Calculated properties

Compound; Space group; Case; Theory; Result; lab value
VPt3; P21/m; -; DFT (r2SCAN); heat of formation -0.50 eV/atom; VPt3 (I4/mmm): formation enthalpy = -110 kJ/mol (direct synthesis calorimetry at 1473 K)
RbHg2F5; Immm, no. 71; Cu_Hg defect, 1 in 10; DFT (r2SCAN); "cell spin magnetic moment 1 μ_B; largest local magnetic moment (spin contribution) 0.769 μ_B"; -